We ran SevenNet-l3i5 (machine-learned potential) on tetragonal AuO4Re (#88) and found that its volume is 15.2 Å³/atom.
We ran PET-MAD-S 1.6 (machine-learned potential) on Hf3ZrO8 (I-42m) and found that its volume is 11.2 Å³/atom.
When rhombohedral CN4Ti4V (#160) (+0.75% equibiaxial strain in (0001)) is calculated with SevenNet-l3i5 (machine-learned potential), the volume is 9.6 Å³/atom.
When FeSi-type RuSi (P213) is calculated with WC, the volume is 13.0 Å³/atom.
When cubic FK3Te (#221) is calculated with PBE+D3 (remark: doubtful), the volume is 28.9 Å³/atom.
When Ti2WCN2 (Imm2) is calculated with PBE, the volume is 10.1 Å³/atom.
When rhombohedral ordered Ge0.25Si0.75 (#160) (under 1 GPa) is calculated with PBEsol, the volume is 20.5 Å³/atom.
We ran MACE-MPA-0 (machine-learned potential) on rhombohedral ordered Sn0.25Ge0.625Si0.125 (#160) and found that its volume is 25.7 Å³/atom.
When orthorhombic Ag5InSbSn (#25) is calculated with PW91, the volume is 21.0 Å³/atom.
When tetragonal Co3Mn3Si2 (#115) is calculated with PET-OMat-S (machine-learned potential), the volume is 11.3 Å³/atom.
We ran r2SCAN on TiRuO3 (R3c) (at 5 GPa) and found that its volume is 10.1 Å³/atom.
When BaSrTi2O6 (Fm-3m) (+0.5% biaxial strain in the (001) plane) is calculated with PBEsol, the volume is 12.3 Å³/atom.
When orthorhombic In3Na3P2 (#47) is calculated with MACE-MPA-0 (machine-learned potential), the volume is 32.3 Å³/atom.
We ran r2SCAN on monoclinic O8Ru3Ti (#12) (uniaxial [001] strain of -2%) and found that its volume is 10.4 Å³/atom.
We ran LDA on TaNbAsP (Imm2) and found that its volume is 16.1 Å³/atom.
We ran WC on trigonal lithium aluminum disulfide (#156) and found that its volume is 19.6 Å³/atom.
When trigonal HfS2Se6Sn3 (#156) is calculated with PBE+D3(BJ), the volume is 24.6 Å³/atom.
When orthorhombic bismuth(III) sulfide (#62) (uniaxial [010] strain of -2%) is calculated with PET-MAD-S 1.6+D3(BJ) (machine-learned potential), the volume is 24.8 Å³/atom. Experimentally, unstrained Bi2S3 (Pnma) has a volume of 25.35 Å³/atom (diffraction).
We ran Stillinger-Weber (force field) on orthorhombic Cd2SeTe2Zn (#44) (+2% equibiaxial strain in (100)) and found that its volume is 30.5 Å³/atom.
When wurtzite lithium fluoride is calculated with LDA, the volume is 9.2 Å³/atom. When LiF (Fm-3m) is measured, the volume is 8.17 Å³/atom (diffraction).
When rhombohedral O6SiSnZn2 (#146) is calculated with PBEsol, the volume is 10.2 Å³/atom.
We ran PBE on cubic Cl6Rb2SbTl (#225) and found that its volume is 36.8 Å³/atom.
When rhombohedral AgCo7O8 (#166) is calculated with PBE, the volume is 9.8 Å³/atom.
We ran LDA on SnSi3Ge4 (Amm2) (-1% biaxial strain in the (010) plane) and found that its volume is 22.4 Å³/atom.
We ran EAM (force field) on orthorhombic ordered W0.5Mo0.5 (#67) and found that its volume is 15.8 Å³/atom.
When InGaP2 (Pmn21) is calculated with PBEsol, the volume is 22.6 Å³/atom.
We ran PBE+U on tetragonal FO3Sr2V (#129) and found that its volume is 14.7 Å³/atom.
When trigonal NiPd5Te6 (#164) is calculated with PET-OMat-S (machine-learned potential), the volume is 21.4 Å³/atom.
We ran r2SCAN on rhombohedral cadmium metagermanate (#167) (+1% equibiaxial strain in (0001)) and found that its volume is 10.6 Å³/atom. In the lab, unstrained CdGeO3 (C2/c) shows a volume of 12.98 Å³/atom (diffraction).
When trigonal C2GeSi2Sn (#156) (+0.75% equibiaxial strain in (0001)) is calculated with PET-OMat-S (machine-learned potential), the volume is 16.0 Å³/atom.
We ran PET-MAD-S 1.6 (machine-learned potential) on HfZrN2 (Pmma) (-1.2% biaxial strain in the (010) plane) and found that its volume is 11.6 Å³/atom.
We ran PET-MAD-S 1.6 (machine-learned potential) on TaNb2AsO10 (Pm) (at 12 GPa) and found that its volume is 12.5 Å³/atom.